SiO2: α-quartz with 1 N added and 2 O removed, in charge state +1, structure 39ada9 / our DFT code (PBEsol) / energy from the start: -0.89 eV
ordered Hg₀.₅Cd₀.₅O (space group P6₃/mmc) / r2SCAN+rVV10 / volume: 16.1 Å³/atom; vs lab value: Hg0.5Cd0.5O (C2/m): volume = 15.04 Å³/atom (diffraction)
Si: silicon with 2 Pt and 2 H added, structure eb4012 / DFT-r2SCAN / energy from the start: -0.43 eV
CsRbF (space group P3̄m1) / vdW-DF3-opt2 / formation energy: -1.78 eV/atom
CaTh₂Cu₃Si₃ (space group P6̄m2), (0001)-oriented surface / DFT-r2SCAN / surface energy: 1.15 J/m2
NiGeSb (space group R3̄m) / DFT-r2SCAN / net magnetic moment: 0.00 μB/atom
Tl₂AlF₅ (space group P4/mmm) / DFT-r2SCAN / formation energy: -2.92 eV/atom
Na₃LuBr₆ (space group P2₁/c) / r2SCAN+rVV10 / volume: 28.1 Å³/atom
Tl₃AsSe₃ (space group R3m) / DFT-r2SCAN / computed band gap: 1.01 eV; vs lab value: band gap = 1.3 eV
Pd₄P (space group P4̄2₁c), (1 1 1)-oriented surface / DFT-r2SCAN / surface energy: 1.49 J/m2
Hf2Br6Cl (space group P-1) / DFT-HSE06 / computed least direct gap: 1.24 eV
InSb structure under an imposed strain of −0.4% / DFT-PBEsol / energy above the binaries: 0.0 meV per atom
Pa2Ni6Ru2P (space group Amm2) / DFT-r2SCAN / net magnetic moment: 0.00 μB/atom
1e15 cm⁻³ doped Al₃GaSb₄ of thickness 0.96 µm / VASP (mBJ) (remark: an upper limit) / log10 of the tunnelling current at breakdown: -20 A/cm²
S center in Al₃₀Ga₁₆B₂N₄₈ at −1% lattice strain / VASP (PBEsol, Makov-Payne) / (+/−) depth: -0.0774 eV / optical ionisation energy: 0.713 eV
YAcS₂ (space group R3̄m) / DFT-r2SCAN / formation energy: -2.27 eV/atom
K₂PdTe₂ (space group Immm), (1 1 0)-oriented surface / r2SCAN+rVV10 / surface energy: 0.30 J/m2
MgIrSi (space group Pnma) / DFT-PBEsol / density: 8.87 g/cm³ / states at Fermi level: 0.37 per eV per atom
GdAl3(BO3)4 (space group C2), interstitial H / DFT-r2SCAN / binding energy of one added H atom: -3.06 eV / volume that one added H atom takes up: 2.7 Å³ / change of the cell's net moment with one H atom added: -1 μB
aluminum-doped 4H-SiC with a doping concentration of 10^18.8 cm⁻³, grown at 1950 °C, an anion share of 0.4 and a hydrogen pressure of 10^−1 bar / VASP (PBEsol) (remark: hydrogen from H2 or its compound with the anion, whichever gives it the lower chemical potential) / log10 of the holes per cm³: 18.08 / log10 of the compensating charge per cm³: 14.84 / supersaturation: -1.08 eV
Be ZIF with H at position 2 and Br at 4 and 5 / our DFT code (PBE-D3) / stiffness under even strain: 22.1 GPa / largest sphere that fits: 7.39 Å
ZrTiC2 (space group R-3m) / DFT-r2SCAN / volume: 11.6 Å³/atom
TiC on nitride planes Al·Al·Al·Al·Al·Al·Al·Al·Al·Al·Al·Al·Al·Al on GaN at −2% strain, In in channel plane 2 / our DFT code (PBE) (remark: planes in order from the GaN) / sheet density: 18.3 10¹²/cm² / mean barrier height: 2.37 eV / least buckling of a nitride plane: 0.61 Å / depth of the electron gas: 3.80 Å / subband splitting: 1.00 eV
GaAlPSe (space group P3̄m1), (0001)-oriented surface / r2SCAN+rVV10 / ionisation energy by the slab's functional: 4.71 eV / electron affinity by the slab's functional: 3.37 eV
Ba₂Rh₃Pt (space group R3̄m) / DFT-r2SCAN / volume: 20.5 Å³/atom
Pt2Ag7 (space group P-3m1) / r2SCAN+rVV10 / volume: 16.3 Å³/atom
spinel MgRh2O4 (space group Fd-3m) / r2SCAN+rVV10 / formation energy: -1.53 eV/atom
beta-Y2Si2O7 (space group C2/m) / DFT (LDA) / net magnetic moment: 0.00 μB/atom
Ga-doped Ge with a doping level of 10^20.12 cm⁻³ and a growth temperature of 900 °C / VASP (PBEsol with hybrid band edges) (remark: in holes, at the solubility limit) / log10 of the doping limit per cm³: 20.67
ecandrewsite (ZnTiO₃), (0001)-oriented surface / r2SCAN+rVV10 / semilocal ionisation energy: 6.58 eV / semilocal electron affinity: 3.11 eV
ZnSbO₂Cl (space group Cmcm), (0 1 0)-oriented surface / r2SCAN+D4 / ionization energy: 8.16 eV
KNaS (space group Pnma) / r2SCAN+U ΔSCF, scaled to measurement / estimated energy of Eu²⁺'s lowest 4f-5d absorption: 2.64 eV